{"formula": "In2GaB2N5", "sg": "Cm", "xc": "r²SCAN", "volume [Å^3/atom]": 10}
{"formula": "Sn2H2Cl4", "sg": "#14", "case": "external pressure of 0.5 GPa", "xc": "HSE06", "theoretical min. direct gap [eV]": 4.340, "directionally averaged hole effective mass (harmonic mean) [m0]": 1.660}
{"formula": "GeSc2S4", "sg": "#119", "xc": "PET-OMAD-S (machine-learned potential)", "remark": "without LO-TO splitting", "highest optical phonon frequency at Γ [cm-1]": 312}
{"formula": "Nb3MoRu2", "sg": "P4/mmm", "xc": "SevenNet-0 (machine-learned potential)", "lowest ω_opt(Γ) (< 0 if imaginary) [cm-1]": 60.53}
{"formula": "CsFeI3", "sg": "#194", "case": "FM spin arrangement", "xc": "PBEsol", "theoretical bandgap [eV]": 0.0}
{"formula": "C10H10Br4N2Zn", "sg": "#14", "case": "using the C10H10Cl4N2Zn cell parameters", "xc": "r2SCAN+D3(BJ)", "average distance from each atom to its closest neighbor [Å]": 1.329, "mean first-shell distance ⟨R⟩ for the Br site [Å]": 2.465}
{"formula": "Rh10TiGe5", "sg": "Pm", "xc": "HSE06", "average DOS within approximately ±0.4 eV of the Fermi level [states/eV per atom]": 0.335}
{"formula": "C3H20N4Te10", "sg": "#42", "xc": "r2SCAN+D3(BJ)", "electron band mass [m0]": 0.94}
{"formula": "BaPbTe2", "sg": "#123", "xc": "vdW-DF-C09", "ΔHf [eV per atom]": -1.1}
{"formula": "Y4Al3N7", "sg": "#160", "xc": "PET-OMAD-S (machine-learned potential)", "C44 [GPa]": 110.3, "Poisson's ratio νH in the Hill approximation": 0.275, "vL (polycrystal) [km/s]": 7.613, "shear sound speed (polycrystalline) [km/s]": 4.240, "θD^el [K]": 619.4}
{"formula": "Zr2TiS3Se3", "sg": "#146", "case": "uniaxial strain ∥ [11-20]: +0.5%", "xc": "r2SCAN+D3(BJ)", "theoretical bandgap [eV]": 0.5}
{"formula": "Al3NbW2Ag2", "sg": "Pmm2", "case": "at 3 GPa", "xc": "PBEsol+DMFT", "maximum long-time d-shell magnetic moment in the paramagnetic phase [Bohr magnetons]": 0.089, "largest instantaneous d-shell magnetic moment [Bohr magnetons]": 1.714, "quasiparticle mass enhancement": 1.022}
{"formula": "Cs3NaS4", "sg": "#71", "xc": "PBEsol", "volume [Å^3/atom]": 34}
{"formula": "NaYO2", "sg": "R-3m", "xc": "r²SCAN", "volume [Å^3/atom]": 14, "measured": "NaYO2 (C2/c): volume = 13.62 Å³/atom (diffraction)"}
{"formula": "Nb5Mo", "sg": "#65", "xc": "TM", "average DOS within approximately ±0.2 eV of the Fermi level [states/eV per atom]": 1.262}
{"formula": "BiSb3S3", "sg": "#166", "xc": "HSE06+D3(BJ)", "average DOS within approximately ±0.4 eV of the Fermi level [states/eV per atom]": 0.070}
{"formula": "Y6Ag4AlGa", "sg": "C2/m", "case": "+1.6% biaxial strain in the (010) plane", "xc": "HSE06", "volume [Å^3/atom]": 24}
{"formula": "WInO4", "sg": "#65", "case": "uniaxial strain ∥ [010]: -2%", "xc": "MACE-MPA-0 (machine-learned potential)", "volume [Å^3/atom]": 13}
{"formula": "Li4Sr4As3P", "sg": "#6", "case": "external pressure of 3 GPa", "xc": "HSE06", "cell length a [Å]": 7.443, "unit-cell parameter b [Å]": 4.420, "c-axis length [Å]": 7.777, "D_calc [g cm⁻³]": 4.115, "average distance from each atom to its closest neighbor [Å]": 2.754, "d_min(As–first shell) [Å]": 2.613}
{"formula": "Mo2GaC", "sg": "#187", "case": "[1-100]–[11-20] shear strain: +0.75%", "xc": "CHGNet 0.3.0 (machine-learned potential)", "ΔE vs. the undeformed cell [meV atom⁻¹]": 0.013, "shear stress component [GPa]": 0.147}
{"formula": "NiRhF6", "sg": "P312", "xc": "TPSS", "theoretical bandgap [eV]": 0.0}
{"formula": "TaMoS2Se2", "case": "2D form", "xc": "PBEsol", "average DOS within approximately ±0.2 eV of the Fermi level [states/eV per atom]": 0.560}
{"formula": "HfFeAl5", "sg": "P4/mmm", "case": "at 5 GPa", "xc": "r²SCAN", "average DOS within approximately ±0.2 eV of the Fermi level [states/eV per atom]": 0.354}
{"formula": "In3AsS3", "sg": "#8", "xc": "GW (G0W0@r2SCAN)", "theoretical bandgap [eV]": 1.4}